TiO2 (#180) by WC -> calculated smallest valence-to-conduction band gap at the same k-point 3.491 eV; vs measured: TiO2 (anatase, I41/amd): smallest direct gap = 3.98 eV (experiment quoted from earlier work)
Li2Sn2O5 (#37), +1% uniaxial strain along [010] by HSE06@PBE -> calculated E_gap 3.5 eV
GaB3N2P2 (#8) by PBE+D3(BJ) -> electronic DOS in a window of about ±0.2 eV centered on the Fermi energy 0.151 states/eV per atom
anti-Ruddlesden–Popper Ca4As2O (#139) by r2SCAN meta-GGA -> atomic volume 23 Å³ per atom
SrSbP (#129), +0.8% biaxial strain in the (001) plane by r2SCAN meta-GGA -> calculated E_gap 0.0 eV
CdI2-type PtSe2, +2.4% biaxial strain in the (0001) plane by vdW-DF-C09 -> softest optical mode frequency at q = 0 (negative if unstable) 151.4 cm^-1
GeSSe, freestanding sheet, +2.4% uniaxial strain in its plane, at right angles to a shortest lattice vector by HSE06 hybrid DFT (remark: doubtful: the result may owe much to the strain of another method's geometry) -> calculated smallest valence-to-conduction band gap at the same k-point 1.346 eV
CdZn3S2Te2 (#115), +1.6% biaxial strain in the (001) plane by HSE06@PBE -> calculated E_gap 1.6 eV
Pb2ZrTiO6 (#38), +2% uniaxial strain along [010] by DFT (PBE) -> unit-cell edge length a 4.035 Å, unit-cell edge length b 8.189 Å, unit cell dimension c 8.630 Å, calculated density 7.564 g/cc, average distance from each atom to its closest neighbor 2.048 Å, minimum distance from Pb to its nearest neighbors 2.454 Å
RbF, sheet, on the lattice of CsF by HSE06 hybrid DFT -> calculated E_gap 6.3 eV
K3SbCl6 (#225) by r2SCAN meta-GGA -> heat of formation -1.7 eV/atom
Hf2ZrS6 (C2/m) by optB88-vdW -> calculated smallest valence-to-conduction band gap at the same k-point 0.911 eV
Sn2GeSeTe2 (#164) by DFT (PBEsol) -> atomic volume 28 Å³ per atom
SnSi2 (Fm-3m) by PET-OMAD-S (machine-learned potential) -> atomic volume 22 Å³ per atom
LiCaF3 (Pm-3m) by r2SCAN meta-GGA (remark: without LO-TO splitting) -> ω_max(Γ) 591 cm^-1
β-CrPO4 (Cmcm), -3% biaxial strain in the (001) plane by DFT (PBEsol) (remark: not the ground state) -> atomic volume 10 Å³ per atom; vs measured: unstrained CrPO4 (Imma): volume = 11.74 Å³/atom (diffraction)